Computed values

compound, symmetry, system, lab value, theory, result
SrTaO3, Pnma, (100) surface plane, -, r2SCAN meta-GGA, electron work function 3.20 eV
K2La(NO3)5·2H2O, Fdd2, -, -, r2SCAN meta-GGA, G-modulus 9 GPa; Young's modulus 24 GPa
ScAl, I-4, "neutral Sc vacancy, Sc-rich", -, r2SCAN meta-GGA, formation energy E_f 0.52 eV
Mg3Hg2Be5F20, Fddd, -, -, r2SCAN meta-GGA, calculated energy band gap 4.71 eV
HfZrI8, P2/c, -, -, r2SCAN meta-GGA, K0 6 GPa
Ni3ZnGa3Sn, R-3m, -, -, r2SCAN meta-GGA, volume per atom 14.9 Å³ per atom
Nb4O5, P4_2/nmc, -, -, r2SCAN meta-GGA, K0 247 GPa
AlB2-type YB2, -, dilute Ti impurity, -, r2SCAN meta-GGA, ΔH_sol(Ti on Y site) -0.34 eV; enthalpy of solution of Ti substituting for Y at the solubility limit 1.19 eV; relaxation volume of Ti on the Y site -10.7 Å3; binding energy E_bind of the Ti–vacancy pair (Ti on the Y sublattice) -0.29 eV
CuSiAsTe, Pmn21, -, -, r2SCAN meta-GGA, magnetic moment per atom 0.00 μB per atom
CaCdW2O8, I-4, -, -, "the study of doping limits (r²SCAN, against HSE06's band edges)", p-type pinning energy relative to the VBM 1.68 eV
NaLiCa2Mn2V4(PO4)6, P1, -, -, r²SCAN+U, K0 110 GPa
gamma-GaSe, -, -, band gap 2.0 eV, HSE06 hybrid DFT, calculated smallest direct gap 1.75 eV; calculated electronic band gap Eg with SOC included 1.72 eV
Y6RhTe5, C2/m, -, -, r²SCAN+rVV10, G-modulus 33 GPa; Young's modulus 82 GPa
MnCr2O4, Fd-3m, -, -, r²SCAN+U, G-modulus 71 GPa; Young's modulus 189 GPa
Y2(CN2)NCl, Cmmm, -, -, HSE06 hybrid DFT, calculated energy band gap 2.99 eV
Mg4NbRh4Ga, Amm2, -, -, r2SCAN meta-GGA, G-modulus 62 GPa; Young's modulus 157 GPa
MgNi2O4, Imma, element: O, -, r²SCAN+U, surface V_O formation energy 1.20 eV
Mn4Fe3Ga2, P-1, -, -, r2SCAN meta-GGA, largest local moment 3.53 μ_B; spontaneous magnetization 0.00 T; absolute spin polarisation at the Fermi level 0.00 %; energetic preference for ferromagnetism over the lowest-lying alternative ordering -6 meV per magnetic atom
KGaSiTe4, P4/nbm, -, -, r²SCAN+rVV10, G-modulus 11 GPa; Young's modulus 26 GPa
LuMo(PO4)3, R-3, -, -, r2SCAN meta-GGA, E_form -2.55 eV per atom
VO(AsO4), P-1, -, -, r²SCAN+rVV10, E_form -1.90 eV per atom
Ta9TlGaTe4, P4/mmm, -, -, r2SCAN meta-GGA, volume per atom 22.7 Å³ per atom
LiMg2NiO4, C2/m, "neutral Li vacancy, Li-rich", -, r²SCAN+U, formation energy E_f 3.81 eV
NaSr2SbTe, P4/nmm, (110) surface, -, r²SCAN+rVV10, E_surf 0.50 J m-2